First-principles data

Within DFT-PBEsol, Ge₃STe₂ (010) in #8 (6.1 Å thick layer) is found to have an average nearest-neighbor distance ⟨d_NN⟩ of 2.544 Å, a slab thickness d between the centres of the outermost atoms of 4.123 Å and a minimum atomic pair distance r_min of 2.229 Å.
Li2TaNbO6 in R-3 was studied in DFT-PBEsol, where its incompressibility equals 147 GPa.
Within DFT-r2SCAN, AlCu₂InO₄ (112̄0) in #164 (4.7 Å thick layer) is found to have a surface formation energy of 1.11 J/m2.
Within MACE-MPA-0 (machine-learned potential), CoNi4Al5 in P4/m is found to have a lowest zone-center optical phonon frequency (negative if imaginary) of 125.9 cm^-1.
Within PET-OMat-S (machine-learned potential), NiS2 in Pnma is found to have a ΔH_f of -0.22 eV per atom. Experimentally, NiS2 (Pa-3) has a formation enthalpy of -131.4 kJ/mol, or -0.454 eV/atom (298 K).
Within PET-MAD-S 1.6 (machine-learned potential), NiAs-type molybdenum mononitride is found to have a cell volume per atom of 10.0 Å³ per atom. Measurements on MoN (P63mc) find a volume of 10.01 Å³/atom (diffraction).
MgZnO₂ (101̄0) in #166 (3.5 Å thick layer) was studied in DFT-PBE, where its ionization potential (IP) equals 5.50 eV.
Within PBE+D3, the (001) facet of carobbiite (potassium fluoride) (10.6 Å thick layer) (remark: doubtful: it includes the strain energy of another functional's geometry) is found to have a surface formation energy of 0.32 J/m2.
Zr₃Cu₄Si₂ in #189 was studied in DFT (LDA) (remark: doubtful: it includes the strain energy of another functional's geometry), where its ΔH_f equals -0.57 eV per atom.
Bi_Ge in SnGeSi₂O₈ in #65 (1 out of 4) was studied in revPBE (remark: doubtful), where its net magnetic moment of the simulation cell (spin only) equals 0.922 μB.
Within WC, proustite (silver thioarsenite) is found to have a computed maximum bandgap in the neighbourhood of the Fermi energy of 0.799 eV and a computed electronic gap between occupied and empty levels of 0.799 eV. Experiment gives it a band gap of 1.85 eV (proustite, powder, diffuse reflectance spectroscopy).
tantalum nickel sulfide in #63 was studied in PET-MAD-S 1.6+D3(BJ) (machine-learned potential), where its cell volume per atom equals 19.6 Å³ per atom.